trigonal MgPb₂S₃ in #164 was studied in DFT (PBEsol), where its Debye temperature Θ_D from the average sound velocity equals 262.9 K.

tetragonal Al₂NiRh in #123 was studied in DFT (PBEsol), where its Debye temperature Θ_D from the average sound velocity equals 496.6 K.

GaBAs2 in P-4m2 was studied in PET-OMAD-S (machine-learned potential), where its Debye temperature Θ_D from the average sound velocity equals 413.3 K.

Within DFT (PBEsol), hexagonal strontium digallide (SrGa₂) in #191 is found to have a Debye temperature Θ_D from the average sound velocity of 293.9 K.

tetragonal IrRu₂Nb in #123 was studied in DFT (r2SCAN), where its Debye temperature Θ_D from the average sound velocity equals 460.6 K.

Within DFT (PBE), rhombohedral Ti₂HfB₆ in #166 is found to have a Debye temperature Θ_D from the average sound velocity of 936.6 K.

Within DFT (PBEsol), hexagonal molybdenum phosphide (MoP) in #187 (at a pressure of 4 GPa) is found to have a Debye temperature Θ_D from the average sound velocity of 616.2 K. In experiments on MoP (hexagonal WC-type, P-6m2) at ambient pressure, the Debye temperature is 573 K (single crystal, calorimetric, specific heat).

Within DFT (PBEsol), tetragonal PdMoSi₂ in #123 is found to have a Debye temperature Θ_D from the average sound velocity of 299.2 K.